DFT results

Q: What does PBE+D3(BJ) give for PtSTe in Cm, No. 8 (Pm site ordering, fraction of unlike pairs = 50%)?
A: The theoretical density is 9.740 g cm⁻³ and the average nearest-neighbor distance is 2.544 Å.

Task: estimate the DFT-PBEsol result for Si5Ge7 in Cm, No. 8.
Answer: theoretical density 4.174 g cm⁻³, average nearest-neighbor distance 2.393 Å, length of lattice vector a 14.61 Å, length of lattice vector b 3.919 Å, unit-cell edge length c 9.379 Å and conventional-cell β 106.0 degrees

Q: What does DFT-PBEsol give for PdCuSn2 in Pnnm?
A: The theoretical density is 8.886 g cm⁻³, the average nearest-neighbor distance is 2.654 Å, the length of lattice vector a is 5.261 Å, the length of lattice vector b is 7.049 Å, the unit-cell edge length c is 4.106 Å and the mean distance between the palladium site and the 8 closest atoms is 2.689 Å.

Q: What does DFT-PBE give for FeBC in P63mc, No. 186?
A: The theoretical density is 5.406 g cm⁻³, the average nearest-neighbor distance is 1.750 Å and the length of lattice vector a is 2.724 Å.

Task: estimate the DFT (LDA) result for CsBiF6 in R-3.
Answer: theoretical density 5.739 g cm⁻³, average nearest-neighbor distance 2.126 Å, length of lattice vector a 7.649 Å, unit-cell edge length c 7.810 Å and mean distance between the bismuth site and the 6 closest atoms 2.009 Å
In the lab, it shows a = 7.93, c = 8.27 Å (powder).

Task: estimate the DFT (r2SCAN) result for K5PS4Cl2 in Amm2, No. 38.
Answer: theoretical density 1.919 g cm⁻³, average nearest-neighbor distance 2.658 Å, length of lattice vector a 9.323 Å, length of lattice vector b 10.57 Å, unit-cell edge length c 7.476 Å and d_avg (K site to first-shell neighbours) 3.117 Å

Task: estimate the DFT-PBEsol result for beta-Co (remark: doubtful).
Answer: theoretical density 9.416 g cm⁻³
When it is measured, the density is 8.8 g/cm³ (fcc, 298 K).

Q: What does DFT (r2SCAN) give for GaInB2As4 in P4/mmm?
A: The theoretical density is 6.021 g cm⁻³, the average nearest-neighbor distance is 2.490 Å, the length of lattice vector a is 3.679 Å, the unit-cell edge length c is 10.31 Å and the mean distance between the boron site and the 6 closest atoms is 2.593 Å.

Task: estimate the DFT-PBEsol result for ZrHfNbN3 in Imm2, No. 44.
Answer: theoretical density 9.988 g cm⁻³, average nearest-neighbor distance 2.213 Å, length of lattice vector a 3.163 Å, length of lattice vector b 4.460 Å, unit-cell edge length c 9.536 Å and mean distance between the hafnium site and the 6 closest atoms 2.209 Å

Task: estimate the DFT (r2SCAN) result for Ta2NbP3 in P3m1.
Answer: theoretical density 7.700 g cm⁻³, average nearest-neighbor distance 2.406 Å, length of lattice vector a 3.470 Å, unit-cell edge length c 22.66 Å and mean distance between the phosphorus site and the 4 closest atoms 2.422 Å

Task: estimate the DFT-PBEsol result for Sr2ScNbO6 in I4/m, No. 87.
Answer: theoretical density 5.269 g cm⁻³, average nearest-neighbor distance 2.111 Å, length of lattice vector a 5.633 Å, unit-cell edge length c 8.126 Å and mean distance between the scandium site and the 6 closest atoms 2.082 Å

Task: estimate the DFT-PBE result for Al4NPAs2 in R3m, No. 160.
Answer: theoretical density 3.242 g cm⁻³, average nearest-neighbor distance 2.238 Å, length of lattice vector a 3.792 Å, unit-cell edge length c 37.36 Å and d_avg (Al site to first-shell neighbours) 2.316 Å

Q: What does DFT-PBEsol give for GeBiSbSe4 in I-4m2, No. 119?
A: The theoretical density is 6.550 g cm⁻³, the average nearest-neighbor distance is 2.810 Å, the length of lattice vector a is 5.713 Å, the unit-cell edge length c is 11.18 Å and the d_avg (Se site to first-shell neighbours) is 2.849 Å.

Q: What does DFT-PBEsol give for TaHf2C3 in P-3m1, No. 164?
A: The theoretical density is 13.53 g cm⁻³, the average nearest-neighbor distance is 2.260 Å, the length of lattice vector a is 3.213 Å, the unit-cell edge length c is 7.882 Å and the mean distance between the hafnium site and the 6 closest atoms is 2.291 Å.

Task: estimate the DFT (LDA) result for Ru3Zr2N5 in R-3m.
Answer: theoretical density 9.215 g cm⁻³, average nearest-neighbor distance 2.139 Å, length of lattice vector a 3.245 Å, unit-cell edge length c 32.95 Å and mean distance between the ruthenium site and the 6 closest atoms 2.128 Å

Q: What does DFT-PBEsol give for ScBiAl2O6 in R32?
A: The theoretical density is 6.623 g cm⁻³, the average nearest-neighbor distance is 1.955 Å, the length of lattice vector a is 5.248 Å, the unit-cell edge length c is 12.73 Å and the mean distance between the scandium site and the 12 closest atoms is 2.627 Å.

Q: What does DFT-PBEsol give for YPb3 in Pm-3m, No. 221?
A: The theoretical density is 10.64 g cm⁻³, the average nearest-neighbor distance is 3.397 Å, the length of lattice vector a is 4.804 Å and the mean distance between the yttrium site and the 12 closest atoms is 3.397 Å.
In the lab, YPb3 (Pm-3m) shows a = 4.823 Å (diffraction).

Task: estimate the DFT-PBE result for Fe4BiP in P4mm, No. 99.
Answer: theoretical density 8.901 g cm⁻³, average nearest-neighbor distance 2.350 Å, length of lattice vector a 3.704 Å, unit-cell edge length c 6.300 Å and mean distance between the bismuth site and the 9 closest atoms 2.717 Å

Task: estimate the DFT-PBEsol result for LaTiSc2O6 in R32, No. 155.
Answer: theoretical density 5.019 g cm⁻³, average nearest-neighbor distance 2.023 Å, length of lattice vector a 5.549 Å, unit-cell edge length c 13.87 Å and mean distance between the titanium site and the 3 closest atoms 1.948 Å

Q: What does DFT-PBE give for ScPb2BiO6 in Fm-3m?
A: The theoretical density is 8.705 g cm⁻³, the average nearest-neighbor distance is 2.258 Å, the length of lattice vector a is 8.355 Å and the mean distance between the bismuth site and the 6 closest atoms is 2.095 Å.

Task: estimate the DFT (r2SCAN) result for MgCN2 in R-3m, No. 166.
Answer: theoretical density 2.471 g cm⁻³, average nearest-neighbor distance 1.467 Å, length of lattice vector a 3.255 Å, unit-cell edge length c 14.13 Å and mean distance between the magnesium site and the 6 closest atoms 2.193 Å
As measured, it has a = 3.273, c = 14.128 Å (powder X-ray diffraction).

Q: What does PBE+D3(BJ) give for In2SeS in Cm?
A: The theoretical density is 5.744 g cm⁻³, the average nearest-neighbor distance is 2.607 Å, the length of lattice vector a is 8.847 Å, the length of lattice vector b is 8.108 Å, the unit-cell edge length c is 11.76 Å and the conventional-cell β is 110.9 degrees.

Task: estimate the DFT-PBEsol result for Cu2GaScO4 in P-3m1, No. 164.
Answer: theoretical density 5.383 g cm⁻³, average nearest-neighbor distance 1.884 Å, length of lattice vector a 3.092 Å, unit-cell edge length c 11.39 Å and mean distance between the scandium site and the 6 closest atoms 2.079 Å

Q: What does DFT-PBEsol give for MgSnN2 in P3m1, No. 156?
A: The theoretical density is 5.071 g cm⁻³, the average nearest-neighbor distance is 2.043 Å, the length of lattice vector a is 3.416 Å, the unit-cell edge length c is 5.542 Å and the d_avg (Sn site to first-shell neighbours) is 1.990 Å.

Task: estimate the DFT-PBE result for InGaAs2 in P3m1, No. 156.
Answer: theoretical density 5.199 g cm⁻³, average nearest-neighbor distance 2.556 Å, length of lattice vector a 4.210 Å, unit-cell edge length c 13.91 Å and mean distance between the arsenic site and the 4 closest atoms 2.590 Å

Q: What does DFT-PBEsol give for Sb3Se2S in P-3m1, No. 164?
A: The theoretical density is 6.424 g cm⁻³, the average nearest-neighbor distance is 2.883 Å, the length of lattice vector a is 4.375 Å, the unit-cell edge length c is 8.657 Å and the mean distance between the antimony site and the 6 closest atoms is 2.911 Å.

Task: estimate the DFT-PBE result for SrCaSn2O6 in P4/mmm, No. 123.
Answer: theoretical density 5.613 g cm⁻³, average nearest-neighbor distance 2.211 Å, length of lattice vector a 5.779 Å, unit-cell edge length c 4.085 Å and mean distance between the tin site and the 6 closest atoms 2.043 Å

Task: estimate the rev-vdW-DF2 result for W3MoTe8 in P-6m2, No. 187.
Answer: theoretical density 9.076 g cm⁻³, average nearest-neighbor distance 2.735 Å, length of lattice vector a 3.535 Å, unit-cell edge length c 28.20 Å and mean distance between the tellurium site and the 3 closest atoms 2.735 Å

Q: What does DFT-PBE give for Ca2RhVO6 in P4/mmm, No. 123?
A: The theoretical density is 4.750 g cm⁻³, the average nearest-neighbor distance is 2.052 Å, the length of lattice vector a is 3.918 Å, the unit-cell edge length c is 7.516 Å and the mean distance between the rhodium site and the 6 closest atoms is 1.957 Å.

Task: estimate the PBE+D3(BJ) result for TiZrSe3Te in P21/m, No. 11.
Answer: theoretical density 5.904 g cm⁻³, average nearest-neighbor distance 2.625 Å, length of lattice vector a 8.780 Å, length of lattice vector b 3.635 Å, unit-cell edge length c 8.883 Å and conventional-cell β 92.29 degrees

Q: What does DFT (r2SCAN) give for InSb in Cmcm, No. 63?
A: The theoretical density is 6.832 g cm⁻³, the average nearest-neighbor distance is 2.968 Å, the length of lattice vector a is 6.077 Å, the length of lattice vector b is 6.166 Å, the unit-cell edge length c is 18.41 Å and the shortest distance between indium and a neighbouring atom is 3.020 Å.
In the lab, InSb (F-43m) shows a density of 5.77 g/cm³ (300 K).

Task: estimate the DFT-PBE result for NiGe in P213, No. 198.
Answer: theoretical density 8.220 g cm⁻³, average nearest-neighbor distance 2.474 Å, length of lattice vector a 4.734 Å and mean distance between the germanium site and the 7 closest atoms 2.537 Å